DFT results

Q: What does DFT-PBEsol give for Sr2Hf3O8 in C2/m (under 3 GPa pressure) (remark: without LO-TO splitting)?
A: The highest zone-center phonon is 664 cm-1.

Q: What does SCAN give for KCuC2 in P4/mmm?
A: The electron effective mass is 0.52 m_e.

Q: What does DFT-PBEsol give for AgPdP in F-43m (remark: without LO-TO splitting)?
A: The highest zone-center phonon is 248 cm-1.

Task: estimate the r2SCAN+D3(BJ) result for Sn2SiS2Se4 in P3m1 (under 1 GPa pressure) (remark: without LO-TO splitting).
Answer: highest zone-center phonon 457 cm-1

Q: What does DFT (LDA) give for Sr2RuGa in R3m (under 4.5 GPa pressure) (remark: doubtful: it relaxed to a cell whose proportions differ from the given one's by over 8%)?
A: The volume is 26.1 Å³/atom.

Task: estimate the WC result for ordered W0.5Mo0.5O2 in Imm2 (remark: doubtful: it includes the strain energy of another functional's geometry).
Answer: formation energy -1.72 eV/atom

Task: estimate the DFT (r2SCAN) result for ordered CdS0.25Se0.25Te0.5 in P3m1.
Answer: computed band gap 0.57 eV

Q: What does DFT (r2SCAN) give for ordered Zn0.5Hg0.5Se0.5Te0.5 in P3m1 ((001)-plane biaxial strain: +3%)?
A: The lattice constant a is 4.451 Å, the lattice constant c is 14.04 Å, the density is 6.515 g/cm³, the mean distance to the nearest neighbour is 2.615 Å, the shortest distance from Se to its first shell of neighbours is 2.450 Å and the longest distance from Se to its first shell of neighbours is 2.715 Å.

Task: estimate the DFT-PBEsol result for WNi2 in Immm.
Answer: bulk modulus 279 GPa

Task: estimate the SevenNet-0+D3(BJ) (machine-learned potential) result for Sr2ZnTe2F2 in P-4m2 ((100)-plane biaxial strain: +3.6%).
Answer: volume 24.7 Å³/atom

Task: estimate the WC result for ordered Mg2NCl0.5I0.5 in R-3m (remark: doubtful: it includes the strain energy of another functional's geometry).
Answer: formation energy -1.02 eV/atom

Task: estimate the rMGGAC result for In2Al4P3Sb3 in P3m1.
Answer: computed smallest direct gap 1.395 eV

Task: estimate the DFT (LDA) result for Cr2MoFe in Fm-3m (remark: not the ground state).
Answer: magnetic moment 0.52 μB/atom

Q: What does HISS give for ordered Ca2Ta0.5Nb0.5N3 in C2?
A: The volume is 15.2 Å³/atom.

Q: What does r2SCAN+SOC give for Pt2AgGa in P4/mmm?
A: The computed band gap is 0.00 eV.

Q: What does DFT-PBEsol give for C15 NdIr2 (remark: without LO-TO splitting)?
A: The highest zone-center phonon is 222 cm-1.

Q: What does rVV10 give for hafnium ditelluride (HfTe2) in R-3m?
A: The volume is 31.8 Å³/atom.

Task: estimate the DFT (LDA) result for ordered HgSe0.4Te0.6 in R3m (-0.75% strain applied along the [1-100] axis).
Answer: volume 31.5 Å³/atom

Q: What does DFT (r2SCAN) give for Ti2CuAg3 in P-6m2 ((11-20)-plane biaxial strain: +1.5%)?
A: The density of states within about 0.2 eV of the Fermi level is 0.719 states/eV per atom, the energy relative to the unstrained cell is 4.280 meV/atom and the mean in-plane stress, positive in tension is 2.739 GPa.

Task: estimate the PET-OMAD-S (machine-learned potential) result for AlCdPt2In2 in P-4m2.
Answer: bulk modulus 105 GPa

Task: estimate the vdW-DF-C09 result for ordered Nb0.5Ta0.5Al3 in P4/mmm.
Answer: computed band gap 0.00 eV

Task: estimate the DFT-PBEsol result for Ni5Ag in Cmmm.
Answer: computed band gap 0.00 eV

Q: What does LDA (VWN) give for LiZrRuSb in F-43m?
A: The electron effective mass is 0.53 m_e.

Task: estimate the DFT (r2SCAN) result for InGa2Al3As4Sb2 in Cm.
Answer: lowest optical phonon at the zone centre (negative if imaginary) 45.43 cm⁻¹

Q: What does DFT (r2SCAN) give for alpha-alane?
A: The bulk modulus is 38 GPa.
Experiment gives it a bulk modulus of 40 GPa (synchrotron powder XRD under pressure).

Q: What does DFT (r2SCAN) give for Ba2V3O9 in P21 (+2.25% strain applied along the [001] axis)?
A: The magnetic moment is 0.07 μB/atom.

Q: What does DFT (LDA) give for AlB3N2As2 in Cmm2?
A: The computed band gap is 0.00 eV.

Task: estimate the DFT (r2SCAN) result for ordered In0.2Ga0.4Al0.4As in I-4m2 (+3% strain applied along the [110] axis) (remark: without LO-TO splitting).
Answer: highest zone-center phonon 376 cm-1

Task: estimate the DFT-PBEsol result for ordered Sc3ZnAl0.5In1.5 in I4mm.
Answer: bulk modulus 78 GPa

Q: What does DFT-PBEsol give for Hf3MnP4 in P3m1?
A: The formation energy is -1.15 eV/atom.

Q: What does DFT (LDA) give for Ga2SnGeSe2 in R3m?
A: The lowest optical phonon at the zone centre (negative if imaginary) is 44.24 cm⁻¹.

Q: What does r2SCAN+SOC give for vacancy-ordered double perovskite Rb2SnCl6 in Fm-3m?
A: The volume is 29.3 Å³/atom.
In experiments on it, the volume is 28.94 Å³/atom (diffraction).